formula	symmetry	system	method	result	expt.
MgPb₂Sn₂S₅	R3m	-	PBEsol	E_form -0.7 eV atom⁻¹	-
Ca2Pd2Bi	-	(100) film, about 8 Å thick (on the ordered crystal's own axes), with Mg for the outermost Ca	HSE06	computed electronic band gap 0.0 eV	-
Fe₃Al₂Si₃	P-1	silicon-site tin (6-fold site), substituted fraction x = 1/12	DD-PBE0	computed largest energy gap near the Fermi level 0.400 eV; computed HOMO-LUMO energy gap ΔEHL 0.400 eV	undoped Fe3Al2Si3 (P-1): band gap = 0.18 eV (polycrystal, Arrhenius plot of resistivity)
Sc₃C(11-20) slab	R-3m	8.2 Å thick film	r²SCAN+rVV10	DOS near EF (about ±0.2 eV) 1.076 states/eV per atom	-
MgZnBiSbN4	Pc	-	r2SCAN	me* 0.66 m₀	-
BeCd₄SSe₄(11-20) slab	R3m	6.2 Å thick film	r2SCAN	computed electronic band gap 2.1 eV	-
In₄Al₃P₄As₃	P1	neutral antisite phosphorus on the indium sublattice (site 4 of 4), relative to the pure elements, supercell of 28 atoms	MACE-MPA-0 (machine-learned potential)	ΔEf 1.9 eV	-
ordered MoS₀.₅Se₀.₇₅Te₀.₇₅	P1	tellurium-site bromine (site 3 of 3), substituted fraction x = 1/6	LDA	computed largest energy gap near the Fermi level 0.437 eV; computed HOMO-LUMO energy gap ΔEHL 0.000 eV	-